DFT-PBEsol run on Ge1 Ti1 Y1 in P4/nmm finished: lattice constant a = 4.011 Å, lattice constant c = 7.584 Å, density = 5.699 g/cm³, mean distance to the nearest neighbour = 2.796 Å, shortest distance from Ge to its first shell of neighbours = 2.727 Å, longest distance from Ge to its first shell of neighbours = 3.132 Å; vs experiment: a = 4.034, c = 7.6 Å (powder X-ray diffraction)